DFT results

Q: What does r²SCAN give for Li2InGaTe4 (space group I-4) (at 8 GPa) (remark: without LO-TO splitting)?
A: The highest optical phonon frequency at Γ is 483 cm^-1.

Task: estimate the PET-OMat-S (machine-learned potential) result for Nb4VCN4 (space group P-6m2).
Answer: bulk modulus B0 301 GPa

Q: What does r²SCAN give for tetragonal Ga1 La1 Mg1 Zn2 (space group No. 119)?
A: The density of electronic states g(E) within roughly 0.2 eV on either side of the Fermi level is 0.494 states/eV per atom, the Drude ħω_p (rms average over x, y and z) is 4.577 eV, the ωp (basal plane) is 4.571 eV, the Drude plasma frequency for light polarized along c is 4.591 eV, the direction-averaged ρλ is 14.72 10⁻¹⁶ Ω m² and the in-plane ρ0 × λ (⊥ c) is 14.58 10⁻¹⁶ Ω m².

Task: estimate the vdW-DF2 result for hexagonal Ga1 Ge1 La2 Sn2 (space group No. 187).
Answer: density of electronic states g(E) within roughly 0.2 eV on either side of the Fermi level 0.569 states/eV per atom

Q: What does PBEsol give for Cd2MnO3 (space group P63mc) (remark: not the ground state)?
A: The heat of formation is -1.07 eV per atom.

Task: estimate the PBEsol result for orthorhombic calcium indium sulfide (space group No. 66) (remark: without LO-TO splitting).
Answer: highest optical phonon frequency at Γ 366 cm^-1

Task: estimate the r2SCAN+D3(BJ) result for triclinic Cl4 Ga1 Hg1 (space group No. 2).
Answer: computed direct band gap 3.322 eV

In the lab, unstrained Ba3 In2 O6 (tetragonal, I4/mmm) shows a band gap of 2.8 eV (powder).
Q: What does M08-SO give for tetragonal Ba3 In2 O6 (space group No. 139) (+2% biaxial strain in the (110) plane, other dimensions held)?
A: The computed bandgap is 4.31 eV.